With PBEsol, we obtain for a 2D sheet of InS a valence band maximum below the vacuum level of 6.42 eV.
Calculations on the (11-20) surface of YScInN3 (P3m1) (5.0 Å film) with PBEsol yield a valence band maximum below the vacuum level of 3.62 eV.
With vdW-DF-cx, we obtain for the (110) facet of HfZrO$_{4}$ (I4$_{1}$/a, no. 88) (3.6 Å slab) a valence band maximum below the vacuum level of 6.01 eV.
With PBEsol, we obtain for the (100) facet of InGa$_{2}$P$_{3}$ (I-4m2, no. 119) (5.9 Å slab) a valence band maximum below the vacuum level of 5.19 eV.
With HSE06@PBE, we obtain for a (010) film of Ga2Se3 (about 12 Å thick) a valence band maximum below the vacuum level of 5.92 eV.
Calculations on the (100) surface of alpha-cristobalite-like CO2 (P41212) (6.0 Å film) with r2SCAN yield a valence band maximum below the vacuum level of 8.98 eV.
Calculations on a 2D sheet of CdI2-type NiO$_{2}$ (2-layer) with vdW-DF yield a valence band maximum below the vacuum level of 8.32 eV.
With LDA, we obtain for a 2D sheet of ZnAl$_{2}$P$_{2}$I$_{2}$ (Fmm2, no. 42) (1-layer slab) (remark: doubtful) a valence band maximum below the vacuum level of 5.14 eV.
Calculations on the (11-20) facet of BeZnO$_{2}$ (P3m1, no. 156) (7.4 Å slab) with PW91 yield a valence band maximum below the vacuum level of 5.96 eV.
With PBEsol, we obtain for the (010) surface of In3Al2P3As2 (Cm) (6.1 Å film) a valence band maximum below the vacuum level of 5.27 eV.
With r2SCAN, we obtain for a 2D sheet of GaSe a valence band maximum below the vacuum level of 6.04 eV.
With PBE, we obtain for a sheet of GeSb2Te4 (R3m) (1 layer) (remark: doubtful) a valence band maximum below the vacuum level of 4.56 eV.
Calculations on the (001) facet of low cristobalite (SiO$_{2}$) (5.3 Å slab) with HSE06@PBE yield a valence band maximum below the vacuum level of 9.36 eV. In the lab, SiO2 (amorphous) shows an ionisation energy of 9.4 eV.
With PBEsol, we obtain for a slab cut parallel to the (110) plane of BaTe (roughly 10 Å in thickness, outermost Ba sites occupied by Pb) a valence band maximum below the vacuum level of 5.32 eV.
With HSE06@PBE, we obtain for the (010) facet of GeSiO$_{4}$ (P2$_{1}$2$_{1}$2, no. 18) (7.0 Å slab) a valence band maximum below the vacuum level of 8.54 eV.
With PBE0@PBE, we obtain for the (10-11) surface of Li2HfN2 (P-3m1) (5.0 Å film) a valence band maximum below the vacuum level of 3.73 eV.
With PBEsol+D3(BJ)-ATM, we obtain for the (110) facet of chalcopyrite AgInSe$_{2}$ (12.9 Å slab) a valence band maximum below the vacuum level of 5.53 eV.
Calculations on the (11-20) facet of Ga$_{3}$PAsSb (P3m1, no. 156) (4.1 Å slab) with BLYP yield a valence band maximum below the vacuum level of 4.74 eV.
With PBEsol, we obtain for the (11-20) facet of Na$_{2}$PdC$_{2}$ (P-3m1, no. 164) (4.5 Å slab) a valence band maximum below the vacuum level of 3.17 eV.
Calculations on the (10-10) facet of AlIn$_{2}$Ga$_{3}$As$_{6}$ (P31m, no. 157) (18.4 Å slab) with HSE06@PBE yield a valence band maximum below the vacuum level of 5.21 eV.
Calculations on the (001) surface of rock-salt NaCl (Fm-3m) (14.0 Å film) with SCAN yield a valence band maximum below the vacuum level of 7.06 eV. In experiments on NaCl (Fm-3m), the ionisation energy is 8.54 eV (photoelectric threshold).
With LDA, we obtain for the (110) surface of Ca2ZnN2 (I4/mmm) (10.0 Å film) a valence band maximum below the vacuum level of 3.86 eV.
Calculations on the (100) surface of ThOS (P4/nmm) (3.9 Å film) with r2SCAN yield a valence band maximum below the vacuum level of 6.79 eV.
With LDA, we obtain for the (110) facet of cubic ZnSe (11.8 Å slab) a valence band maximum below the vacuum level of 5.79 eV. As measured, it has an ionisation energy of 6.82 eV ((110) face).